Calculated properties

We ran GGA-PBEsol on CaMgGe (F-43m) and found that its volume is 25.2 Å3/atom.

When Ga2InN3 (P3m1, no. 156) ((0001) in-plane biaxial strain of +2.4%) is calculated with GFN1-xTB (tight binding), the volume is 14.7 Å3/atom.

We ran GGA-PBEsol on C3Ca4Ir2NPt2 (Fmmm, no. 69) and found that its heat of formation is -0.34 eV per atom.

When Si4W3 (I4/mmm, no. 139) (under +1.12% shear between [110] and [001]) is calculated with r²SCAN, the frequency of the lowest Γ-point optical mode (negative values denote imaginary frequencies) is 130.8 cm⁻¹.

We ran HSE on As3BaW (C2/m, no. 12) (pressurized to 3 GPa) and found that its density of states within about 0.2 eV of the Fermi energy is 0.233 states/eV per atom.

When AuCdZr2 (P4mm, no. 99) is calculated with r²SCAN, the density is 9.848 g/cm3, the average nearest-neighbor distance is 2.950 Å, the unit cell dimension a is 3.517 Å, the unit cell dimension c is 6.706 Å and the average distance from the Cd site to its 9 nearest neighbors is 2.992 Å.

We ran r²SCAN on K3HF2 (P-3m1) and found that its heat of formation is -2.04 eV per atom.

We ran r²SCAN on LaHgHfBi3 (P21/m) and found that its density of states within about 0.4 eV of the Fermi energy is 0.355 states/eV per atom.

When Al5Nb (P6322, no. 182) is calculated with AM05, the calculated band gap is 0.00 eV.

When zinc-blende SiGe (F-43m) (+2.25% uniaxial strain along [110], other dimensions held) is calculated with GGA-PBEsol (remark: without LO-TO splitting), the highest optical phonon frequency at Γ is 402 cm⁻¹. In the lab, Si0.5Ge0.5 (diamond-type random alloy, Fd-3m) shows a highest zone-centre phonon of 490 cm⁻¹ (film, 300 K, Raman scattering).

When Mo2P4TaTi (Amm2, no. 38) is calculated with r²SCAN, the heat of formation is -0.90 eV per atom.

When AlFeO4 (P21/c, no. 14) (lattice parameters set to RuAlO4 values) is calculated with HSE12s, the calculated band gap is 0.00 eV.

We ran HSE on AsBi2PSc4 (P2/m, no. 10) (under +5.4% shear between [010] and [001]) and found that its calculated band gap is 0.00 eV.

We ran r²SCAN on Al2NP (R3m) (on the lattice of Ga2NP) and found that its average nearest-neighbor distance is 2.060 Å and its first-shell ⟨d⟩ at the Al site is 2.148 Å.

When KLiPdF6 (P312) is calculated with HSE (remark: doubtful: it includes the strain energy of another functional's geometry), the heat of formation is -2.19 eV per atom.

We ran HSE on CsOsF6 (R-3m) (remark: without LO-TO splitting) and found that its highest optical phonon frequency at Γ is 693 cm⁻¹.

We ran r²SCAN on MgAg2SnSe4 (P-42m) (-3% uniaxial strain along [001]) (remark: without LO-TO splitting) and found that its highest optical phonon frequency at Γ is 279 cm⁻¹.

When As2Ca2Sr (P-3m1, no. 164) is calculated with GGA-PBEsol, the volume is 29.7 Å3/atom.

We ran LDA on NiAs-type ScTe (P63/mmc, no. 194) ((11-20) in-plane biaxial strain of -1%) and found that its volume is 23.7 Å3/atom.

When Ruddlesden-Popper Fe2O6Sr3 (under +1.5% shear between [001] and [110]) is calculated with GGA-PBEsol (remark: not the ground state), the calculated band gap is 0.00 eV.

We ran HSE on AuIn (Pm-3m, no. 221) and found that its volume is 20.8 Å3/atom.

We ran r2SCAN+SOC on M-type LuO4Ta (C2/c, no. 15) ((001) in-plane biaxial strain of -2.4%) and found that its strain energy is 12.14 meV/atom and its mean in-plane stress σ∥ (positive = tensile) is -7.126 GPa.

When Co4MgY (F-43m, no. 216) is calculated with GGA-PBEsol, the magnetic moment per atom is 0.77 Bohr magnetons per atom.

We ran GW (G0W0@PBE) on AsAu2InSe4 (P1, no. 1) and found that its calculated band gap is 1.07 eV.

When HfCu2 (P6/mmm) is calculated with TM, the density of states within about 0.2 eV of the Fermi energy is 0.477 states/eV per atom and the Fermi-surface average of vF is 4.517 10⁵ m/s.

We ran HSE on RuSi (Pnma, no. 62) (lattice parameters set to PtSi values) (remark: without LO-TO splitting) and found that its highest optical phonon frequency at Γ is 310 cm⁻¹.

We ran HISS on CoPd8 (I4/mmm, no. 139) and found that its density of states within about 0.2 eV of the Fermi energy is 0.384 states/eV per atom, its spin polarization near EF is -56.54 % and its maximum atom-resolved spin moment is 2.634 μB.

We ran r²SCAN on CaAl2Se4 (I-42m) and found that its density is 3.396 g/cm3, its average nearest-neighbor distance is 2.467 Å, its unit cell dimension a is 5.450 Å, its unit cell dimension c is 13.50 Å and its average distance from the Ca site to its 4 nearest neighbors is 2.832 Å.

When BiCsK2 (Fm-3m, no. 225) (lattice parameters set to CsK2Sb values) is calculated with HSE, the calculated band gap is 1.13 eV.

When MgSnZr2 (P4/mmm, no. 123) is calculated with revTPSS, the density of states within about 0.2 eV of the Fermi energy is 0.809 states/eV per atom and the Fermi-surface average of vF is 4.010 10⁵ m/s.

When TaRh2Al3 (P4/mmm) is calculated with r2SCAN+rVV10+SOC, the density of states within about 0.4 eV of the Fermi energy is 0.327 states/eV per atom.

We ran r2SCAN+SOC on AgAu3Ta6 (Amm2, no. 38) and found that its heat of formation is -0.11 eV per atom.